DFT results

formula  symmetry  system  experiment  theory  remark  result
In5AlAs6  P31m  (10-10) surface, 6.4 Å film  -  mTASK  -  electron affinity 3.36 eV
SrRh2SiGe  Cmme, No. 67  antimony on the silicon site, substituted fraction x = 1/6  -  r2SCAN+SOC  -  density of states within about 0.4 eV of the Fermi level 0.514 states/eV per atom
Fr2LiAlF6  P-3m1  Cs substituting for Fr, 1 in 6  -  r2SCAN meta-GGA  -  calculated widest gap near the Fermi level 7.570 eV; calculated gap between filled and empty levels 7.570 eV
ZrTiI4  -  neutral Ti-on-Zr antisite in a sheet, 36-atom cell  -  DFT (PBEsol)  -  ionization potential 4.10 eV
MgY5Sc4  P4/mmm, No. 123  (110) surface, slab thickness = 7.3 Å  -  HISS  -  work function 2.79 eV
Mg4In4Sn  I4/mmm  (001) surface, 8.8 Å film  -  PBEsol+D3(BJ)  doubtful: it includes the strain energy of another functional's geometry  surface energy 1.00 J/m2
zirconium tritelluride  P21/m, No. 11  -  volume 28.95 Å³/atom (293 K, diffraction)  DFT-LDA  -  volume 27.8 Å³/atom
Nb5Si2P  Fmmm, No. 69  neutral phosphorus on the silicon site, 32-atom cell, chemical potentials of the pure elements  -  HSE06 hybrid DFT  doubtful: it includes the strain energy of another functional's geometry  formation energy -0.39 eV
MgNiO3  Pnma, No. 62  (001) surface, slab thickness = 9.7 Å  -  HSE06 hybrid DFT  -  calculated smallest direct gap 1.326 eV
AgZnPS4  I-4, No. 82  -  -  DFT (PBEsol)  -  electron effective mass 0.36 m_e
scheelite lanthanum niobate  -  ruthenium on the niobium site, substituted fraction x = 1/8  -  HSE06 hybrid DFT  -  calculated gap between filled and empty levels 1.839 eV; net spin moment of the cell 1 μB; largest spin moment on one atom 0.542 μB
Ag2CdSnTe4  Fmm2, No. 42  -  -  HSE06 hybrid DFT  -  calculated band gap 0.58 eV
BaSiTe3  P-1  -  -  SCAN+rVV10  doubtful  hole mass (harmonic mean over directions) 1.035 m_e
TaAs2  -  (101) film, about 10 Å thick, with Si for the outermost As  -  DFT (PBEsol)  -  mean distance to the nearest neighbour 2.633 Å; height between the outermost atoms 8.238 Å; distance from a replaced site to the nearest atom of the rest of the film 2.594 Å
PtPd4Bi  -  (010) surface slab, ≈8-Å-thick layer with the outermost Pd substituted by Ni, indices in the ordered crystal's lattice basis  -  DFT (PBEsol)  -  magnetic moment 0.08 μB/atom
PtCuAl6  P4/mmm, No. 123  neutral aluminum on the platinum site, supercell of 32 atoms  -  r2SCAN meta-GGA  -  mean outward shift of the defect site's first shell of neighbours 0.008 Å; largest shift of a host atom 0.092 Å
Sc6Ir5Pt  Cmmm, No. 65  (010) surface, slab thickness = 19.9 Å  -  HSE06 hybrid DFT  doubtful: it includes the strain energy of another functional's geometry  surface energy 2.22 J/m2
BaAgGa3  I4mm, No. 107  neutral gallium on the silver site, 25-atom cell, chemical potentials of the pure elements  -  PET-OMat-S (machine-learned potential)  -  formation energy -0.45 eV
Na2InRhSe4  P2/m, No. 10  -  -  PET-OMat-S (machine-learned potential)  -  volume 23.0 Å³/atom
Sc8GeAs5  I-4, No. 82  niobium on the scandium site (site 2 of 2), substituted fraction x = 1/16  -  r2SCAN+SOC  -  density of states within about 0.4 eV of the Fermi level 0.763 states/eV per atom
Na2AgTlCl6  R3, No. 146  -  -  DD-r2SCANH  -  calculated gap between filled and empty levels 2.920 eV
spinel cobalt(II,III) oxide  -  neutral lithium interstitial, supercell of 28 atoms  -  DFT (PBEsol)  -  largest shift of a host atom 0.388 Å
Sc2HfIr2  P-3m1  -  -  r2SCAN meta-GGA  -  formation energy -0.96 eV/atom
Mg2Y2Pd8Sn3Pb  Cm, No. 8  -  -  DFT (PBEsol)  -  formation energy -0.73 eV/atom